Formula  Space group  System  Functional  Remark  Result  experimental value
LaAuBi2  P4/nmm  -  r²SCAN+rVV10  metallic, and in good metals electrons carry most of the heat  Pugh ratio (K/G) 2.82; longitudinal sound velocity vL 2.94 km s⁻¹; sound velocity vT (shear mode) 1.44 km s⁻¹; average sound velocity 1.62 km s⁻¹; Debye characteristic temperature 159 K; κL,min 0.35 W/m-K  -
Ni7PdSi8  P-1  -  r2SCAN meta-GGA  metallic, and in good metals electrons carry most of the heat  Pugh ratio (K/G) 2.11; longitudinal sound velocity vL 6.81 km s⁻¹; sound velocity vT (shear mode) 3.67 km s⁻¹; average sound velocity 4.10 km s⁻¹; Debye characteristic temperature 528 K; κL,min 1.5 W/m-K  -
CoTlLi2O4  No. 121  -  r²SCAN+U  -  average volume per atom 11.8 A^3/atom  -
K5SnAs3  P21/c  -  r²SCAN+rVV10  -  average volume per atom 31.7 A^3/atom  volume 32.29 Å³/atom (293 K, diffraction)
Ca4AuBiO  I4mm  -  r²SCAN+rVV10  metallic, and in good metals electrons carry most of the heat  Pugh ratio (K/G) 2.16; longitudinal sound velocity vL 3.77 km s⁻¹; sound velocity vT (shear mode) 2.02 km s⁻¹; average sound velocity 2.25 km s⁻¹; Debye characteristic temperature 230 K; κL,min 0.51 W/m-K  -
MgCa3Te4  No. 65  -  r²SCAN+rVV10 shifted to the HSE06 gap  -  static refractive index n(0) 2.50; high-frequency dielectric constant 6.25; n at 589 nm 2.69; long-wavelength birefringence 0.006; birefringence at 589 nm 0.012; direct optical absorption onset E_onset at 1 μm⁻¹ 2.88 eV  -
Ba2Te2O5  No. 6  -  r²SCAN shifted to the HSE06 gap  -  theoretical absorption onset relative to the band gap 1.19 eV; direct optical absorption onset E_onset at 10 μm⁻¹ 4.21 eV; direct optical absorption coefficient α at λ = 589 nm 0.15 per μm; ideal solar cell efficiency for a 0.5 μm thick absorber with direct absorption only 6.5 %  -
SrGeB2O6  No. 148  -  r2SCAN meta-GGA  -  size of the Ge NMR quadrupolar coupling CQ 3.51 MHz; highest pure quadrupole resonance frequency of germanium 0.584 MHz; main component Vzz of the EFG tensor at B 2.80 ×10²¹ V/m²; quadrupole asymmetry parameter for boron 0.00; size of the B NMR quadrupolar coupling CQ 2.75 MHz; highest pure quadrupole resonance frequency of boron 1.38 MHz  -
Sn2Al3PtMg3  No. 189  -  r2SCAN meta-GGA  -  N(EF) including spin-orbit coupling 0.15 per eV per atom  -
GaZn3Au4Ca2  No. 115  -  r2SCAN meta-GGA  -  formation energy from the elements -0.54 eV/atom  -
Cu3ZnF7  R3m  -  r²SCAN+U  -  DOS at the Fermi level 0.34 per eV per atom  -
CoRhGaAl  F-43m  -  r2SCAN meta-GGA  -  DOS at the Fermi level 0.24 per eV per atom  -
Pu2ScLi3Te6  No. 12  -  r²SCAN+rVV10  -  theoretical Eg^dir 0.58 eV; theoretical energy gap including spin-orbit interaction 0.45 eV  -
MgV4O10  P-1  -  r²SCAN+U  -  elastic stiffness C11 156 GPa; elastic stiffness C12 17.9 GPa; elastic stiffness C13 75.8 GPa; elastic stiffness C22 75.0 GPa; elastic stiffness C23 45.7 GPa; elastic stiffness C33 209 GPa  -
Zn2Ni9Zr  No. 123  -  r2SCAN meta-GGA  -  avg. Bader charge (Zr) 1.56 e; avg. Bader charge (Ni) -0.24 e; avg. Bader charge (Zn) 0.31 e  -
Tl2Rb2Te2S  No. 12  -  r²SCAN+rVV10  -  lightness (L*) 63; CIELAB a* 18; b* (CIELAB color) 13; chroma C* 22  -
Al4Ni3Co  No. 123  -  r2SCAN meta-GGA  -  resistivity × MFP, worst axis 23.3 ×10⁻¹⁶ Ω m²  -
PdNiSr2N  No. 123  -  r2SCAN meta-GGA  -  lightness (L*) 76; CIELAB a* -2; b* (CIELAB color) -1; chroma C* 3  -
TlCdLa  No. 194  -  r2SCAN meta-GGA  -  volume scaling exponent of the magnetic moment -2.52; K 50.8 GPa  -
AlRaH5  No. 33  -  r2SCAN meta-GGA  -  average volume per atom 12.5 A^3/atom  -
BaLaSb2Te6  P21/c  -  r²SCAN+rVV10  -  theoretical band gap 0.20 eV  -
C2H7CmO8S  P-1  -  r²SCAN+rVV10  -  shortest H–O bond length 0.98 Å; shortest H–C bond length 1.08 Å; shortest C–O bond length 1.27 Å; shortest O–S bond length 1.48 Å; closest curium–oxygen separation 2.40 Å  -
Np2O2Br5  C2/m  -  r²SCAN+U  -  magnetization M 0.56 μB per atom  -
Cd4Ag2Na  No. 139  -  r2SCAN meta-GGA  -  average volume per atom 21.2 A^3/atom  -
Co5V3  No. 65  -  r2SCAN meta-GGA  -  plasma frequency ωp 2.53 eV; Fermi velocity vF (rms) 1.85 ×10⁵ m/s; bulk resistivity × electron mean free path 15.5 ×10⁻¹⁶ Ω m²; minimum plasma frequency 2.34 eV; ħω_p (max) 2.82 eV; electrical resistivity times electron mean free path (ρ·λ) for transport along the best axis 13.3 ×10⁻¹⁶ Ω m²  -
RuNiCa2Si2  No. 115  -  r2SCAN meta-GGA  -  real part of the dielectric function at 633 nm -3.3; dielectric loss factor ε″ at 633 nm wavelength 14  -
Co2Ta2Ti3  No. 12  -  r2SCAN meta-GGA  -  elastic stiffness C46 -0.8 GPa  -
NaIrAsO6  P-31c  -  r2SCAN meta-GGA  -  electron effective mass m* 1.80 m0  -
NpTlLiCl6  No. 163  237Np Mössbauer effect  r2SCAN meta-GGA  -  Np IS vs. NpAl2 -5 mm/s  -
Mg9CuO10  No. 12  -  r2SCAN meta-GGA  -  electron effective mass m* 25.00 m0  -
Na2VO6P  No. 14  -  r2SCAN meta-GGA  -  formation energy from the elements -2.46 eV/atom  -
WY2Ba3O9  No. 71  -  HSE06 hybrid DFT  -  theoretical band gap 3.52 eV  -